Simulation summary

In experiments on unstrained SiC (cubic, F-43m), the smallest direct gap is 6.0 eV (300 K). When 3C-SiC (uniaxially strained by +4.5% along [111], zero transverse strain) is calculated with GW (G₀W₀@PBE), the calculated smallest direct gap is 5.244 eV. In experiments on HInO2 (Pmn21), the optical gap is 3.7 eV (at an unstated temperature, by diffuse reflectance, on a powder). We ran GGA-PBEsol on HInO2 in Pmn21, orthorhombic and found that its calculated smallest direct gap is 2.026 eV. When half-Heusler ScNiSb (uniaxially strained by +2.4% along [001], zero transverse strain) is calculated with HSE, the calculated smallest direct gap is 1.577 eV. We ran LAK on GaB2N2P in P3m1, trigonal (keeping the AlB2N2P lattice) and found that its calculated smallest direct gap is 1.829 eV. In the lab, AlAs (F-43m) shows a smallest direct gap of 3.03 eV (zincblende, 300 K, excitonic gap, high impurity content, photoluminescence). We ran GW (G₀W₀@PBE) on zinc-blende AlAs in F-43m, cubic and found that its calculated smallest direct gap is 2.714 eV. Experimentally, KCaF3 (Pnma) has a band gap of 10.86 eV. We ran GW (G₀W₀@PBE) on KCaF3 in Pm-3m, cubic and found that its calculated smallest direct gap is 10.07 eV. We ran GW (G₀W₀@PBE) on RbO3Cl in R3m, rhombohedral and found that its calculated smallest direct gap is 8.681 eV. We ran HSE on LiSbTe2 in R-3m, rhombohedral and found that its calculated smallest direct gap is 1.068 eV. When NaYSe2 in R-3m, rhombohedral is calculated with GW (G₀W₀@PBEsol), the calculated smallest direct gap is 4.028 eV. We ran GGA-PBEsol on Sc2InAlN4 in Cmmm, orthorhombic and found that its calculated smallest direct gap is 0.858 eV. We ran HSE06@PBE on NaN3 in R-3m, rhombohedral ((0001) biaxial strain, ε = -0.8%) and found that its calculated smallest direct gap is 5.733 eV. When CaC2-I is calculated with GLLB-SC, the calculated smallest direct gap is 4.101 eV. As measured, MgZnO2 (alloy, P63mc) has a band gap of 4.5 eV (film). We ran r²SCAN+D3(BJ) on MgZnO2 in R-3m, rhombohedral ((0001) biaxial strain, ε = +4.5%) and found that its calculated smallest direct gap is 3.286 eV. In the lab, CdS (zincblende, F-43m) at ambient pressure shows a band gap of 2.4 eV (300 K, direct). When zinc-blende CdS (P = 4 GPa) is calculated with GGA-PBEsol, the calculated smallest direct gap is 1.123 eV. In the lab, Si (Fd-3m) at ambient pressure shows a smallest direct gap of 3.48 eV. We ran GW (G₀W₀@PBE) on hexagonal diamond Si (P = 4 GPa) and found that its calculated smallest direct gap is 1.750 eV. When BaAlSiH in P3m1, trigonal is calculated with PBE0@PBE, the calculated smallest direct gap is 2.295 eV.